Relaxed structures from a DFT study of S on Sb's site in GaSb (F-43m)

They can include metastable forms, forms that only their symmetry keeps from distorting, and reference structures, such as a clean host or a free molecule. Many lattices were held, and may come from another functional.

A supercell with the defect (32 Ga, 1 S and 31 Sb atoms, charge +1), relaxed in r2SCAN:
64
Lattice="0 12.2716 0 -12.2716 0 0 0 0 12.2716" pbc="T T T"
Ga -9.202 9.193 -0.001
Ga -12.213 0.056 0.058
Ga -9.262 3.011 0.058
S -10.739 1.535 1.533
Sb -4.601 1.533 1.533
Sb -1.506 4.575 1.513
Sb -10.737 7.669 1.534
Sb -4.602 7.67 1.534
Sb -7.698 10.765 1.512
Sb -7.697 4.574 1.555
Sb -1.505 10.764 1.555
Ga -9.264 0.057 3.008
Ga -12.213 3.013 3.011
Ga -3.076 -0.001 3.069
Ga -6.126 3.068 3.068
Ga -9.202 6.145 3.069
Ga -3.054 6.121 3.074
Ga -6.152 9.22 3.073
Ga -0.001 9.192 3.069
Sb -1.506 1.516 4.575
Sb -7.698 1.553 4.572
Sb -10.716 4.576 4.576
Sb -4.601 4.602 4.602
Sb -7.669 7.671 4.602
Sb -1.535 7.668 4.602
Sb -4.602 10.737 4.602
Sb -10.76 10.764 4.573
Ga -0.002 -0.001 6.145
Ga -9.202 3.068 6.145
Ga -3.054 3.074 6.121
Ga -6.133 6.139 6.138
Ga -0.006 6.121 6.121
Ga -9.199 9.219 6.12
Ga -3.071 9.201 6.138
Ga -6.151 12.266 6.12
Sb -10.737 1.533 7.669
Sb -4.602 1.534 7.67
Sb -7.669 4.602 7.67
Sb -1.534 4.602 7.669
Sb -10.738 7.67 7.67
Sb -4.602 7.669 7.669
Sb -7.669 10.737 7.669
Sb -1.534 10.737 7.67
Ga -9.202 -0.001 9.194
Ga -6.151 3.074 9.218
Ga -0.001 3.068 9.194
Ga -9.199 6.12 9.218
Ga -3.071 6.139 9.201
Ga -6.133 9.2 9.2
Ga -0.006 9.219 9.219
Ga -3.053 12.265 9.218
Sb -4.602 4.602 10.737
Sb -7.669 7.668 10.737
Sb -1.535 7.671 10.737
Sb -4.601 10.737 10.737
Sb -7.697 1.515 10.766
Sb -1.505 1.552 10.766
Sb -10.759 4.574 10.765
Sb -10.715 10.764 10.766
Ga -6.126 -0.001 12.27
Ga -3.076 3.068 12.27
Ga -6.151 6.121 12.266
Ga -0.001 6.145 12.27
Ga -3.053 9.219 12.266

A supercell with the defect (108 Ga, 1 S and 107 Sb atoms, charge +1), relaxed in r2SCAN:
216
Lattice="0 18.4074 0 -18.4074 0 0 0 0 18.4074" pbc="T T T"
Ga -6.138 0.001 0
Ga -9.199 3.069 -0.001
Ga -6.134 6.136 0
Ga -15.338 9.208 -0.001
Ga -9.21 9.197 0
Ga -3.066 9.204 0.001
Ga -12.27 12.274 0.002
Ga -6.128 12.28 0
Ga 0.001 12.269 0
Ga -15.336 15.327 -0.002
Ga -9.204 15.341 0.002
Ga -18.346 0.059 0.065
Ga -15.404 3.006 0.065
S -16.872 1.537 1.532
Sb -10.734 1.534 1.534
Sb -4.603 1.533 1.535
Sb -7.669 4.602 1.534
Sb -1.5 4.57 1.513
Sb -16.873 7.673 1.534
Sb -10.755 7.652 1.533
Sb -4.584 7.653 1.533
Sb -13.805 10.738 1.534
Sb -7.67 10.737 1.534
Sb -1.534 10.737 1.534
Sb -16.874 13.802 1.535
Sb -10.756 13.825 1.537
Sb -4.586 13.823 1.534
Sb -13.839 16.908 1.514
Sb -7.67 16.873 1.534
Sb -13.837 4.568 1.556
Sb -1.503 16.902 1.559
Ga -15.406 0.061 3.006
Ga -18.346 3.006 3.008
Ga -9.2 0.001 3.067
Ga -12.258 3.069 3.069
Ga -6.138 3.067 3.066
Ga -15.337 6.149 3.069
Ga -9.204 6.136 3.065
Ga -3.044 6.112 3.075
Ga -12.271 9.203 3.065
Ga -6.128 9.196 3.065
Ga 0.001 9.207 3.067
Ga -15.339 12.268 3.067
Ga -9.212 12.28 3.065
Ga -3.069 12.271 3.065
Ga -6.136 15.339 3.066
Ga -0.004 15.322 3.073
Ga -12.297 15.365 3.077
Ga -3.081 18.404 3.072
Sb -7.67 1.533 4.602
Sb -1.503 1.512 4.572
Sb -13.839 1.553 4.568
Sb -16.851 4.569 4.57
Sb -10.736 4.604 4.604
Sb -4.602 4.599 4.599
Sb -13.803 7.672 4.604
Sb -7.67 7.668 4.6
Sb -1.531 7.667 4.599
Sb -16.873 10.737 4.602
Sb -10.738 10.737 4.6
Sb -4.602 10.736 4.601
Sb -13.808 13.805 4.6
Sb -7.671 13.805 4.601
Sb -1.54 13.798 4.608
Sb -16.898 16.903 4.572
Sb -10.738 16.875 4.6
Sb -4.607 16.868 4.607
Ga -6.136 0.002 6.136
Ga -15.336 3.069 6.147
Ga -9.205 3.066 6.134
Ga -3.044 3.078 6.112
Ga -12.27 6.138 6.136
Ga -6.136 6.137 6.136
Ga -0.007 6.111 6.112
Ga -15.341 9.203 6.135
Ga -9.202 9.205 6.134
Ga -3.068 9.203 6.136
Ga -18.405 12.271 6.137
Ga -12.27 12.271 6.137
Ga -6.137 12.27 6.135
Ga -9.203 15.339 6.137
Ga -3.071 15.337 6.138
Ga -15.33 15.363 6.112
Ga -12.297 18.397 6.11
Ga -0.004 18.404 6.15
Sb -10.759 1.533 7.649
Sb -16.874 1.533 7.672
Sb -4.584 1.534 7.653
Sb -13.803 4.604 7.672
Sb -7.67 4.599 7.669
Sb -1.531 4.599 7.67
Sb -16.875 7.652 7.653
Sb -10.737 7.67 7.67
Sb -4.602 7.669 7.67
Sb -13.808 10.737 7.669
Sb -7.67 10.737 7.67
Sb -1.533 10.736 7.67
Sb -16.874 13.823 7.653
Sb -10.738 13.805 7.671
Sb -4.604 13.804 7.672
Sb -13.809 16.875 7.67
Sb -7.671 16.875 7.67
Sb -1.54 16.868 7.675
Ga -15.34 0.001 9.206
Ga -9.213 0.004 9.194
Ga -3.068 0.002 9.204
Ga -12.272 3.067 9.202
Ga -6.128 3.067 9.195
Ga 0.002 3.067 9.206
Ga -15.341 6.136 9.202
Ga -9.202 6.136 9.204
Ga -3.069 6.137 9.203
Ga -12.27 9.205 9.204
Ga -6.136 9.205 9.203
Ga 0.002 9.196 9.197
Ga -15.34 12.28 9.195
Ga -9.202 12.271 9.204
Ga -3.067 12.27 9.204
Ga -18.405 15.34 9.204
Ga -12.27 15.339 9.204
Ga -6.137 15.341 9.205
Sb -13.805 1.534 10.738
Sb -7.671 1.533 10.738
Sb -1.534 1.533 10.738
Sb -16.873 4.601 10.737
Sb -10.738 4.599 10.737
Sb -4.601 4.599 10.738
Sb -13.807 7.669 10.737
Sb -7.669 7.669 10.738
Sb -1.532 7.668 10.738
Sb -16.873 10.737 10.738
Sb -10.737 10.737 10.738
Sb -4.602 10.737 10.738
Sb -13.808 13.806 10.739
Sb -7.67 13.805 10.738
Sb -1.533 13.805 10.738
Sb -16.874 16.873 10.738
Sb -10.739 16.876 10.738
Sb -4.602 16.875 10.739
Ga -12.272 0.003 12.273
Ga -6.127 0.004 12.28
Ga 0.001 0.001 12.269
Ga -15.338 3.068 12.268
Ga -9.211 3.067 12.279
Ga -3.065 3.067 12.271
Ga -18.405 6.135 12.271
Ga -12.269 6.138 12.27
Ga -6.136 6.136 12.27
Ga -15.339 9.197 12.278
Ga -9.202 9.205 12.27
Ga -3.067 9.205 12.27
Ga -12.271 12.271 12.27
Ga -6.136 12.272 12.27
Ga 0.002 12.279 12.279
Ga -15.342 15.34 12.273
Ga -9.202 15.341 12.27
Ga -3.068 15.339 12.271
Sb -16.873 1.534 13.803
Sb -10.757 1.536 13.826
Sb -4.582 1.535 13.824
Sb -13.808 4.6 13.806
Sb -7.669 4.599 13.806
Sb -1.536 4.604 13.804
Sb -16.873 7.652 13.822
Sb -10.737 7.67 13.805
Sb -4.602 7.67 13.805
Sb -13.807 10.738 13.807
Sb -7.67 10.737 13.805
Sb -1.532 10.737 13.807
Sb -16.877 13.824 13.823
Sb -10.737 13.805 13.805
Sb -4.603 13.805 13.805
Sb -13.804 16.871 13.804
Sb -7.67 16.876 13.807
Sb -1.532 16.876 13.807
Ga -15.337 0 15.328
Ga -9.205 0.003 15.34
Ga -6.133 3.067 15.339
Ga -0.001 3.069 15.327
Ga -9.202 6.138 15.337
Ga -3.068 6.138 15.338
Ga -18.404 9.204 15.339
Ga -12.27 9.205 15.338
Ga -6.136 9.205 15.338
Ga -15.342 12.274 15.338
Ga -9.202 12.271 15.338
Ga -3.069 12.272 15.337
Ga -12.27 15.339 15.338
Ga -6.136 15.339 15.338
Ga -12.296 3.079 15.364
Ga -15.332 6.113 15.362
Ga -0.009 15.366 15.365
Ga -3.044 18.399 15.363
Sb -13.839 1.515 16.908
Sb -7.669 1.534 16.873
Sb -1.5 1.552 16.907
Sb -16.895 4.569 16.907
Sb -10.738 4.6 16.876
Sb -4.603 4.604 16.872
Sb -13.808 7.669 16.876
Sb -7.669 7.669 16.875
Sb -1.536 7.672 16.871
Sb -16.873 10.738 16.873
Sb -10.738 10.738 16.875
Sb -4.601 10.737 16.875
Sb -13.803 13.803 16.871
Sb -7.671 13.806 16.876
Sb -1.532 13.805 16.876
Sb -16.851 16.906 16.908
Sb -10.736 16.871 16.872
Sb -4.602 16.876 16.877
Ga -12.259 0 18.405
Ga -3.078 3.069 18.405
Ga -12.295 6.113 18.399
Ga -0.001 6.15 18.405
Ga -3.044 15.363 18.398

A supercell with the defect (32 Ga, 1 S and 31 Sb atoms, charge +1), relaxed in HSE06 with r2SCAN's correction to the forces for the k-mesh:
64
Lattice="0 12.2056 0 -12.2056 0 0 0 0 12.2056" pbc="T T T"
Ga -3.062 3.052 -0.001
Ga -0.001 6.111 -0.001
Ga -9.154 9.144 0
Ga -6.094 12.204 -0.001
Ga -12.153 0.052 0.053
Ga -9.206 2.999 0.052
S -10.68 1.526 1.526
Sb -4.578 1.526 1.526
Sb -7.654 4.552 1.544
Sb -1.5 4.551 1.506
Sb -10.68 7.628 1.526
Sb -4.576 7.629 1.525
Sb -7.655 10.706 1.507
Sb -1.499 10.706 1.545
Ga -9.208 0.052 2.999
Ga -12.153 2.999 3
Ga -6.094 3.052 3.052
Ga -9.153 6.111 3.053
Ga -3.038 6.089 3.057
Ga -0.001 9.144 3.052
Ga -6.116 9.167 3.058
Ga -3.061 12.204 3.052
Sb -7.654 1.545 4.551
Sb -1.499 1.506 4.551
Sb -10.66 4.551 4.552
Sb -4.575 4.577 4.577
Sb -7.628 7.629 4.577
Sb -1.525 7.628 4.577
Sb -10.699 10.706 4.551
Sb -4.577 10.68 4.577
Ga -9.153 3.051 6.113
Ga -3.037 3.056 6.089
Ga -6.1 6.105 6.105
Ga -0.006 6.089 6.089
Ga -9.149 9.168 6.089
Ga -3.054 9.151 6.106
Ga -6.117 12.2 6.089
Ga -0.001 12.204 6.113
Sb -10.68 1.526 7.629
Sb -4.577 1.527 7.628
Sb -7.627 4.578 7.629
Sb -1.526 4.577 7.627
Sb -10.679 7.629 7.628
Sb -4.576 7.629 7.628
Sb -7.628 10.68 7.627
Sb -1.526 10.68 7.629
Ga -0.001 3.052 9.145
Ga -9.153 12.204 9.146
Ga -6.116 3.057 9.168
Ga -9.148 6.089 9.168
Ga -3.054 6.105 9.151
Ga -6.1 9.152 9.152
Ga -0.006 9.167 9.168
Ga -3.038 12.2 9.168
Sb -7.654 1.507 10.705
Sb -1.499 1.546 10.706
Sb -10.698 4.551 10.705
Sb -4.577 4.578 10.679
Sb -7.628 7.629 10.679
Sb -1.525 7.629 10.68
Sb -10.66 10.706 10.706
Sb -4.576 10.68 10.68
Ga -6.117 6.089 12.2
Ga -3.037 9.168 12.201

A supercell with the defect (32 Ga, 1 S and 31 Sb atoms, charge +1), relaxed in PBEsol with r2SCAN's correction to the forces for the k-mesh:
64
Lattice="0 12.2541 0 -12.2541 0 0 0 0 12.2541" pbc="T T T"
Ga -0.002 6.136 -0.001
Ga -9.189 9.179 -0.001
Ga -12.19 0.063 0.064
Ga -9.254 3 0.064
S -10.722 1.533 1.531
Sb -4.594 1.531 1.531
Sb -1.503 4.567 1.511
Sb -10.722 7.658 1.531
Sb -4.595 7.659 1.532
Sb -7.688 10.751 1.511
Sb -7.687 4.567 1.552
Sb -1.502 10.75 1.552
Ga -9.256 0.063 3
Ga -12.19 3.002 3.001
Ga -6.117 3.063 3.064
Ga -9.19 6.137 3.065
Ga -3.048 6.11 3.069
Ga -6.144 9.207 3.069
Ga -0.002 9.179 3.065
Ga -3.073 12.253 3.065
Sb -1.503 1.513 4.567
Sb -7.687 1.551 4.566
Sb -10.7 4.568 4.569
Sb -4.594 4.596 4.595
Sb -7.658 7.66 4.596
Sb -1.532 7.657 4.596
Sb -4.596 10.722 4.596
Sb -10.743 10.75 4.566
Ga -9.188 3.064 6.137
Ga -3.048 3.069 6.112
Ga -6.124 6.13 6.129
Ga -0.005 6.111 6.112
Ga -9.186 9.207 6.111
Ga -3.067 9.187 6.13
Ga -6.143 12.249 6.111
Ga -0.002 12.252 6.137
Sb -10.722 1.531 7.658
Sb -4.595 1.532 7.659
Sb -7.657 4.597 7.66
Sb -1.532 4.596 7.658
Sb -10.722 7.66 7.659
Sb -4.595 7.659 7.658
Sb -7.658 10.722 7.658
Sb -1.532 10.722 7.66
Ga -9.189 -0.001 9.181
Ga -6.142 3.069 9.206
Ga -0.002 3.063 9.18
Ga -9.186 6.111 9.207
Ga -3.066 6.13 9.188
Ga -6.124 9.187 9.188
Ga -0.005 9.207 9.208
Ga -3.048 12.248 9.207
Sb -4.595 4.596 10.722
Sb -7.657 7.658 10.721
Sb -1.532 7.66 10.721
Sb -4.594 10.722 10.722
Sb -7.687 1.513 10.75
Sb -1.502 1.551 10.751
Sb -10.743 4.566 10.75
Sb -10.7 10.751 10.751
Ga -3.047 9.206 12.249
Ga -3.073 3.064 12.252
Ga -6.143 6.111 12.25
Ga -6.118 12.253 12.253
